Calculated properties

Cd2Zn3S4Se (space group R3m) / PET-OMAD-S (machine-learned potential) / atomic volume: 22.0 Å^3/atom
cubic Laves phase NbCo2 / SevenNet-0 (machine-learned potential) / atomic volume: 12.8 Å^3/atom [experimental value: volume = 12.95 Å³/atom (diffraction)]
YSeI (space group Pmmn) / DFT-LDA / atomic volume: 32.8 Å^3/atom
ZrAuAg2 (space group Pmm2) / PET-MAD-S 1.6 (machine-learned potential) (remark: doubtful: it relaxed to a cell whose proportions differ from the given one's by over 8%) / atomic volume: 18.6 Å^3/atom
Y2Mn2FeCoGe4 (space group C222) / HSE / atomic volume: 17.8 Å^3/atom
BaSnN2 (space group P4/nmm) / HSE / atomic volume: 17.7 Å^3/atom
ScGaAlN3 (space group Imm2) / SCAN+rVV10 / atomic volume: 9.7 Å^3/atom
YZr3Al8 (space group R3m) / r²SCAN / atomic volume: 18.2 Å^3/atom
CdZn4S3Te2 (space group R3m), at 1 GPa / Stillinger-Weber (force field) / atomic volume: 24.0 Å^3/atom
NbPd (space group P4/nmm) / PBEsol+SOC / atomic volume: 16.2 Å^3/atom
Lu2BiSbO8 (space group C2) / r2SCAN+D3(BJ)-ATM / atomic volume: 12.3 Å^3/atom
BaNi2Ti2O7 (space group I4/mmm) / r2SCAN+rVV10 (remark: not the ground state) / atomic volume: 11.0 Å^3/atom